1. hexagonal Sc₂Hf₃Fe [#194]: r²SCAN bulk elastic modulus 91 GPa
2. monoclinic RuMo₂Si₂ [#12]: PET-OMat-S (machine-learned potential) cell volume per atom 14.4 Å³/atom
3. tetragonal ZnAs₂ [#98]: r2SCAN+D4 (remark: doubtful: it includes the strain energy of another functional's geometry) energy per atom referenced to the P-3m1 structure -238.1 meV atom⁻¹
4. Zn5In2S8 [I-4m2], +0.8% uniaxial strain along [110]: HSE calculated minimum direct band gap 2.641 eV, hole effective mass (harmonic mean over directions) 0.622 m0, energy relative to the unstrained structure -0.368 meV atom⁻¹, axial stress under uniaxial loading (tensile positive) 0.386 GPa; vs observed: unstrained Zn5In2S8 (P3m1): band gap = 2.88 eV (powder, diffuse reflectance)
5. monoclinic Cd₄GeSiO₈ [#10], ε_biax = +1.6% in the (010) plane: DFT-LDA hole effective mass (harmonic mean over directions) 1.748 m0
6. cubic RuIr₇ [#225]: PET-OMat-S (machine-learned potential) (remark: without LO-TO splitting) maximum zone-center phonon frequency (no LO-TO splitting) 194 cm^-1
7. tetragonal UNi₂P₂ [#139]: HISS electronic DOS in a window of about ±0.2 eV centered on the Fermi energy 0.301 states/eV per atom, electron spin polarization in an energy window around E_F 26.21 %, highest spin moment of any atom 2.008 μB
8. monoclinic MnCo₄Pt [#10]: N12 electronic DOS in a window of about ±0.2 eV centered on the Fermi energy 1.031 states/eV per atom, electron spin polarization in an energy window around E_F -58.52 %, highest spin moment of any atom 3.150 μB